Computed values

| Crystal | Space group | Case | Functional | Remark | Volume [Å³ per atom] | measured |
|---|---|---|---|---|---|---|
| pre-perovskite lead titanium oxide | - | -2.4% axial strain in the [001] direction | MACE-MPA-0 (machine-learned potential) | - | 15 | unstrained PbTiO3 (I4/m): volume 14.65 Å³/atom (293 K, diffraction) |
| ScAg5 | C2/m | +1% (010) biaxial strain | PET-MAD-S 1.6 (machine-learned potential) | - | 18 | - |
| Hf5IrGa2 | I4/mmm | - | MACE-MPA-0 (machine-learned potential) | - | 19 | - |
| L12 VPt3 | - | +3% (001) biaxial strain | DFT-PBEsol | - | 15 | unstrained VPt3 (Pm-3m): volume 14.49 Å³/atom (diffraction) |
| Cs2LiRhF6 | P-3m1 | -1% axial strain in the [11-20] direction | PET-MAD-S 1.6 (machine-learned potential) | - | 17 | - |
| GaAlPAs | Pmm2 | at 1.5 GPa | SevenNet-0 (machine-learned potential) | - | 22 | - |
| indium monobismuthide (InBi) | P-6m2 | +2% axial strain in the [0001] direction | DFT-HSE06 | doubtful: it relaxed to a cell whose proportions differ from the given one's by over 8% | 30 | unstrained InBi (P4/nmm): volume 29.88 Å³/atom (diffraction) |
| Ti4Pt5Pd | P4/mmm | - | DFT-HSE06 | - | 15 | - |
| CaTiRhP2 | I-4m2 | - | MACE-MPA-0 (machine-learned potential) | - | 17 | - |
| CoMnO2F2 | Cmmm | - | rVV10 | not the ground state | 11 | - |
| 1T-palladium diselenide | - | +1% axial strain in the [1-100] direction | PET-OMat-S (machine-learned potential) | - | 21 | unstrained PdSe2 (Pbca): volume 21.20 Å³/atom (diffraction) |
| Mo2Al3 | I4/mmm | pressure: 6 GPa | TM | - | 15 | - |
| Ba3Sr2CdO6 | C2 | - | DFT-HSE06 | - | 19 | - |
| AuCu2Li | I-4m2 | +2.4% (110) biaxial strain | DFT-PBEsol | - | 14 | - |
| Ti2PtCuAl2 | P-6m2 | -1.6% axial strain in the [1-100] direction | DFT-HSE06 | - | 15 | - |
| Cu4Zn2SnGeSe8 | C2 | pressure: 1.5 GPa | PET-OMAD-S (machine-learned potential) | - | 22 | - |